Q: What does r²SCAN-L give for elpasolite cesium silver bismuth bromide?
A: The V/N is 36.5 Å^3/atom.

Task: estimate the r²SCANh result for AlCl3 (space group C2/m).
Answer: calculated smallest direct band-gap energy E_g,dir 6.84 eV

Q: What does DFT (LDA) give for MnWO4 (space group P2/c)?
A: The calculated smallest direct band-gap energy E_g,dir is 0.75 eV.

Q: What does r²SCAN+D3 give for perovskite barium zirconium sulfide?
A: The ε_s is 61.8.
In the lab, BaZrS3 (Pnma) shows a static permittivity of 80 (distorted perovskite (GdFeO3 type), single crystal, impedance spectroscopy).